DFT results

formula; symmetry; system; observed; functional; remark; result
Ba2Si; Pnma; As substituting for Si, 1 in 8; -; HSE06; -; "theoretical largest energy gap near the Fermi level 0.346 eV; theoretical E_LUMO − E_HOMO 0.000 eV"
TlSe-type InGaTe2; I4/mcm; -; -; HSE06; -; "theoretical largest energy gap near the Fermi level 0.292 eV; theoretical E_LUMO − E_HOMO 0.292 eV"
In2HfSiO7; Cm; substitutional Ge on the In site (Ge_In), sublattice concentration 1/6; -; PBEsol; -; "theoretical largest energy gap near the Fermi level 2.635 eV; theoretical E_LUMO − E_HOMO 0.000 eV"
grattarolaite (Fe3PO7); -; -; ordered moment 4.14 μB (for Fe, at 4.5 K, by neutron diffraction, on a powder); B3LYP; not the ground state; "theoretical largest energy gap near the Fermi level 3.077 eV; theoretical E_LUMO − E_HOMO 3.077 eV; maximum atom-resolved spin moment 4.187 μ_B"
Ca2Al2O5; Ima2; Ru substituting for Al (4-fold site), 1 in 8; -; DD-RSH-CAM; doubtful; theoretical largest energy gap near the Fermi level 4.851 eV
LiAgAl2S4; I-4; Sb substituting for S, 1 in 16; -; HSEsol; -; "theoretical largest energy gap near the Fermi level 1.361 eV; theoretical E_LUMO − E_HOMO 0.880 eV; total spin magnetic moment of the cell 1 μ_B; maximum atom-resolved spin moment 0.298 μ_B"
rubidium indium molybdate; P-3m1; neutral O vacancy (V_O) (3-fold site), simulation box of 36 atoms; -; HSE06; -; "theoretical largest energy gap near the Fermi level 3.627 eV; theoretical E_LUMO − E_HOMO 3.627 eV"
cesium thallium vanadium selenide Cs2TlVSe4; I-42m; substitutional Pb on the Tl site (Pb_Tl), sublattice concentration 1/4; -; HSE06; doubtful; theoretical largest energy gap near the Fermi level 1.020 eV
CaScAuTe3; P21/m; Pb substituting for Sc, 1 in 4; -; HSE06; -; "theoretical largest energy gap near the Fermi level 0.676 eV; theoretical E_LUMO − E_HOMO 0.000 eV"
GaAl7N8; Amm2; neutral Ga-on-Al antisite (site 5 of 5), 64-atom cell; -; vdW-DF; -; "theoretical largest energy gap near the Fermi level 3.266 eV; theoretical E_LUMO − E_HOMO 3.266 eV"
ordered Mg0.25Cd0.5Hg0.25Te; P3m1; -; -; HSE06; -; "theoretical largest energy gap near the Fermi level 1.141 eV; theoretical E_LUMO − E_HOMO 1.141 eV"
cesium silver phosphide Cs3Ag3P2; R-3m; substitutional Mg on the Ag site (Mg_Ag), sublattice concentration 1/12; -; HSE06; -; "theoretical largest energy gap near the Fermi level 1.940 eV; theoretical E_LUMO − E_HOMO 0.000 eV"
ordered In0.2Ga0.4Al0.4Sb; Cm; -; -; mTASK; -; "theoretical largest energy gap near the Fermi level 1.381 eV; theoretical E_LUMO − E_HOMO 1.381 eV"
HgZn2Te3; Cm; -; -; HSE06; -; "theoretical largest energy gap near the Fermi level 1.302 eV; theoretical E_LUMO − E_HOMO 1.302 eV"
ordered Ga0.5Al0.5P0.25As0.75; Pmm2; substitutional Te on the As site (Te_As) (site 1 of 2), sublattice concentration 1/12; -; HSE06; -; "theoretical largest energy gap near the Fermi level 1.694 eV; theoretical E_LUMO − E_HOMO 0.000 eV"
cesium nickel sulfide Cs2Ni3S4; P63/mmc; substitutional Br on the S site (Br_S) (site 1 of 2), sublattice concentration 1/16; -; r2SCAN; -; "theoretical largest energy gap near the Fermi level 0.450 eV; theoretical E_LUMO − E_HOMO 0.000 eV"
Cd5ZnS2Te4; P3m1; neutral Te vacancy (V_Te) (site 3 of 4), simulation box of 48 atoms; -; DD-PBE0; -; "theoretical largest energy gap near the Fermi level 1.114 eV; theoretical E_LUMO − E_HOMO 1.114 eV"
In3Ga5P7Sb; Pm; Ti substituting for In (site 2 of 3), 1 in 6; -; HSE06; -; "theoretical largest energy gap near the Fermi level 0.937 eV; theoretical E_LUMO − E_HOMO 0.937 eV; total spin magnetic moment of the cell 1 μ_B; maximum atom-resolved spin moment 0.844 μ_B"
Be3HgZn2Te6; P3m1; neutral Te vacancy (next to 3 Be and 1 Zn), 36-atom cell; -; HSE06; -; "theoretical largest energy gap near the Fermi level 1.182 eV; theoretical E_LUMO − E_HOMO 1.182 eV"
cadmium metastannate; R3c; -; CdSnO3 (perovskite): band gap 3.0 eV; r2SCAN; -; "theoretical largest energy gap near the Fermi level 1.495 eV; theoretical E_LUMO − E_HOMO 1.495 eV"
rubidium manganese sulfide Rb2Mn3S4; C2/m; -; -; HSE06; not the ground state; "theoretical largest energy gap near the Fermi level 2.261 eV; theoretical E_LUMO − E_HOMO 2.261 eV; maximum atom-resolved spin moment 4.442 μ_B"
In3SbS6; P21/m; -; -; HSE06; -; "theoretical largest energy gap near the Fermi level 2.317 eV; theoretical E_LUMO − E_HOMO 2.317 eV"
ZrTi2GeO8; Cmm2; -; -; HSE06; -; "theoretical largest energy gap near the Fermi level 3.266 eV; theoretical E_LUMO − E_HOMO 3.266 eV"
BaCrP2O7; P-1; neutral O vacancy (site 3 of 7), 44-atom cell; -; AM05; -; "theoretical largest energy gap near the Fermi level 0.831 eV; theoretical E_LUMO − E_HOMO 0.831 eV"
zinc aluminum zirconium nitride Zn3Al2Zr3N8; Cm; -; -; r2SCAN+rVV10; -; "theoretical largest energy gap near the Fermi level 2.036 eV; theoretical E_LUMO − E_HOMO 2.036 eV"
Y2C3N6; C2/m; substitutional Lu on the Y site (Lu_Y), sublattice concentration 1/8; -; HISS; doubtful: the cell isn't fully relaxed; "theoretical largest energy gap near the Fermi level 4.146 eV; theoretical E_LUMO − E_HOMO 4.146 eV"
strontium calcium telluride SrCa2Te3; P-3m1; substitutional I on the Te site (I_Te) (next to 3 Ca and 3 Sr), sublattice concentration 1/12; -; HSE06; -; "theoretical largest energy gap near the Fermi level 2.330 eV; theoretical E_LUMO − E_HOMO 0.000 eV"
pyrite-type GeN2; Pa-3; -; -; vdW-DF2; -; "theoretical largest energy gap near the Fermi level 2.468 eV; theoretical E_LUMO − E_HOMO 2.468 eV"
layered LiRhO2; -; -; -; HSE06; -; "theoretical largest energy gap near the Fermi level 3.419 eV; theoretical E_LUMO − E_HOMO 3.419 eV"
ordered Hg0.5Zn0.5Te; P2; -; -; HSE06; -; "theoretical largest energy gap near the Fermi level 0.952 eV; theoretical E_LUMO − E_HOMO 0.952 eV"
double perovskite La2ZnPtO6; -; substitutional Se on the O site (Se_O) (site 3 of 3), sublattice concentration 1/24; -; HSE06; -; "theoretical largest energy gap near the Fermi level 2.901 eV; theoretical E_LUMO − E_HOMO 2.901 eV"
GaSH; P1; substitutional As on the S site (As_S) (site 1 of 2), sublattice concentration 1/8; -; GW (G₀W₀@r2SCAN); -; "theoretical largest energy gap near the Fermi level 1.789 eV; theoretical E_LUMO − E_HOMO 0.889 eV"